First-principles data

Experimentally, AuSn (P63/mmc) has a = 4.323, c = 5.517 Å (δ). At the r2SCANh level, NiAs-type AuSn shows a lattice parameter a of 4.354 angstrom and a cell parameter along the c axis of 5.594 angstrom. Experiment gives CsGdHgSe3 (Cmcm) a = 4.276, b = 15.877, c = 11.114 Å (153 K, diffraction, on the paper's own axes). According to vdW-DF2, orthorhombic CsGdHgSe<sub>3</sub> (Cmcm) has a lattice parameter a of 4.471 angstrom, a lattice constant b of 16.397 angstrom and a cell parameter along the c axis of 11.573 angstrom. In experiments on Co2TiAl (Fm-3m), a = 5.85 Å (L2_1). According to DFT-HSE06, L21 Co<sub>2</sub>TiAl has a lattice parameter a of 5.879 angstrom. As measured, BiOI (P4/nmm) has a = 3.99, c = 9.14 Å (PbFCl type). At the vdW-DF3-opt2 level, tetragonal BiOI shows a lattice parameter a of 4.009 angstrom and a cell parameter along the c axis of 9.170 angstrom. Experiment gives CaGeO3 (Pnma) a = 5.269, b = 7.445, c = 5.261 Å (diffraction, on the paper's own axes). At the PBE0 level, CaGeO<sub>3</sub> perovskite (Pnma) shows a lattice parameter a of 5.281 angstrom, a lattice constant b of 7.440 angstrom and a cell parameter along the c axis of 5.255 angstrom. In the lab, Cd4P2I3 (Pbca) shows a = 12.654, b = 12.89, c = 12.725 Å (diffraction, on the paper's own axes). According to rev-vdW-DF2, orthorhombic Cd<sub>4</sub>P<sub>2</sub>I<sub>3</sub> (Pbca) has a lattice parameter a of 12.650 angstrom, a lattice constant b of 12.989 angstrom and a cell parameter along the c axis of 12.745 angstrom. At the rev-vdW-DF2 level, triclinic NbBr<sub>5</sub> (P-1) shows a lattice parameter a of 6.493 angstrom, a lattice constant b of 7.071 angstrom, a cell parameter along the c axis of 9.621 angstrom, a unit-cell parameter α of 108.92 °, a unit cell parameter beta of 90.86 ° and a lattice angle γ of 116.20 °. When LiF (Fm-3m) is measured, a = 4.03 Å (298 K, x-ray diffraction). At the revPBE level, LiF shows a lattice parameter a of 4.144 angstrom. As measured, Sr2SnS3F2 (Pnma) has a = 5.936, b = 18.842, c = 5.949 Å (diffraction, on the paper's own axes). According to optB86b-vdW, orthorhombic Sr<sub>2</sub>SnS<sub>3</sub>F<sub>2</sub> (Pnma) has a lattice parameter a of 5.930 angstrom, a lattice constant b of 18.928 angstrom and a cell parameter along the c axis of 5.917 angstrom. Experiment gives Ni2NbAl (Fm-3m) a = 5.97 Å. According to r2SCAN+D4, Ni2NbAl (Fm-3m) has a lattice parameter a of 5.934 angstrom. In the lab, ZrCl2 (R3m) shows a = 3.38 Å (3-layer polytype). According to DFT-PBEsol, 3R-ZrCl<sub>2</sub> has a lattice parameter a of 3.362 angstrom and a cell parameter along the c axis of 20.650 angstrom. When TmPt3 (Pm-3m) is measured, a = 4.042 Å (ordered Cu3Au type). According to HSEsol, AuCu3-type TmPt<sub>3</sub> has a lattice parameter a of 4.011 angstrom. According to vdW-DF-cx, monoclinic CaTiSiO<sub>5</sub> (C2/c) has a lattice parameter a of 6.552 angstrom, a lattice constant b of 8.705 angstrom, a cell parameter along the c axis of 7.027 angstrom and a unit cell parameter beta of 113.66 °. When ThS (Fm-3m) is measured, a = 5.685 Å (X-ray diffraction). At the DFT-PBE level, ThS (Fm-3m) shows a lattice parameter a of 5.716 angstrom. As measured, NbN (Fm-3m) has a = 4.39 Å (cubic, 298 K). At the r2SCAN+D4 level, NbN (Fm-3m) shows a lattice parameter a of 4.400 angstrom. In the lab, PrH2 (Fm-3m) shows a = 5.517 Å (fcc). According to DFT-r2SCAN, PrH2 (Fm-3m) has a lattice parameter a of 5.557 angstrom. At the BEEF-vdW level, livingstonite HgSb<sub>4</sub>S<sub>8</sub> shows a lattice parameter a of 22.524 angstrom, a lattice constant b of 4.231 angstrom, a cell parameter along the c axis of 31.005 angstrom and a unit cell parameter beta of 104.05 °. When Mn2SiO4 (Pnma) is measured, a = 10.6, b = 6.258, c = 4.903 Å (diffraction, on the paper's own axes). At the r2SCANh level, orthorhombic Mn<sub>2</sub>SiO<sub>4</sub> (Pnma) shows a lattice parameter a of 10.531 angstrom, a lattice constant b of 6.244 angstrom and a cell parameter along the c axis of 4.885 angstrom. When PrAlO3 (R-3c) is measured, a = 5.334, c = 12.97 Å (rhombohedral, hexagonal cell). According to rev-vdW-DF2, PrAlO3 (R-3c) has a lattice parameter a of 5.368 angstrom and a cell parameter along the c axis of 13.002 angstrom. In the lab, Na2SrGeS4 (R3c) shows a = 23.543, c = 6.946 Å (296 K, diffraction). According to HSEsol, rhombohedral Na<sub>2</sub>SrGeS<sub>4</sub> (R3c) has a lattice parameter a of 23.464 angstrom and a cell parameter along the c axis of 6.890 angstrom. Experiment gives NiO (Fm-3m) a = 4.177 Å (undoped). According to DFT-PBE, cubic NiO (Fm-3m) has a lattice parameter a of 4.192 angstrom. When PbCuAsS3 (Pmn21) is measured, a = 7.634 Å (X-ray back-reflection, on the paper's own axes). At the DFT-PBEsol level, seligmannite PbCuAsS<sub>3</sub> shows a lattice parameter a of 7.584 angstrom and a lattice constant b of 7.969 angstrom. Experimentally, AlP (F-43m) has a = 5.47 Å (300 K). At the r2SCAN+D3 level, B3 AlP shows a lattice parameter a of 5.457 angstrom. As measured, ZrCo2 (Fd-3m) has a = 6.96 Å (polycrystal, X-ray diffraction at room temperature). At the DFT-PBE level, C15 ZrCo<sub>2</sub> shows a lattice parameter a of 6.894 angstrom. In the lab, NaAsSe2 (Pbca) shows a = 5.83, b = 24.27, c = 11.82 Å (diffraction, on the paper's own axes). At the DFT-r2SCAN level, δ-NaAsSe<sub>2</sub> shows a lattice parameter a of 5.860 angstrom, a lattice constant b of 24.466 angstrom and a cell parameter along the c axis of 11.983 angstrom. In the lab, CdTeO3 (Pnma) shows a = 7.458, b = 14.522, c = 11.046 Å (293 K, diffraction, on the paper's own axes). At the BLYP level, beta-CdTeO<sub>3</sub> shows a lattice parameter a of 7.927 angstrom, a lattice constant b of 14.811 angstrom and a cell parameter along the c axis of 11.537 angstrom. Experimentally, LaCuOS (P4/nmm) has a = 3.994, c = 8.521 Å. At the DFT-PBEsol level, LaCuOS (P4/nmm) shows a lattice parameter a of 3.936 angstrom and a cell parameter along the c axis of 8.387 angstrom. At the DFT-PBEsol level, monoclinic Bi<sub>3</sub>O<sub>4</sub>Cl (C2/c) shows a lattice parameter a of 19.136 angstrom, a lattice constant b of 5.663 angstrom, a cell parameter along the c axis of 5.676 angstrom and a unit cell parameter beta of 107.02 °. As measured, InTaO4 (P2/c) has a = 4.829, b = 5.779, c = 5.159 Å (powder XRD, on the paper's own axes). At the r2SCAN+D3 level, wolframite InTaO<sub>4</sub> shows a lattice parameter a of 4.833 angstrom, a lattice constant b of 5.782 angstrom, a cell parameter along the c axis of 5.156 angstrom and a unit cell parameter beta of 91.30 °. At the B3LYP level, triclinic AgPd(IO<sub>3</sub>)<sub>3</sub> (P-1) (remark: it relaxed far from the starting structure) shows a lattice parameter a of 7.710 angstrom, a lattice constant b of 8.814 angstrom, a cell parameter along the c axis of 8.437 angstrom, a unit-cell parameter α of 65.02 °, a unit cell parameter beta of 80.63 ° and a lattice angle γ of 87.03 °. Measurements on Re2Al (I4/mmm) find a = 2.98, c = 9.58 Å (powder). At the RPBE level, tetragonal Re<sub>2</sub>Al (I4/mmm) shows a lattice parameter a of 3.010 angstrom and a cell parameter along the c axis of 9.703 angstrom. In the lab, KH (Fm-3m) shows a = 5.7 Å (B1). According to DFT-HSE06, KH (Fm-3m) has a lattice parameter a of 5.675 angstrom.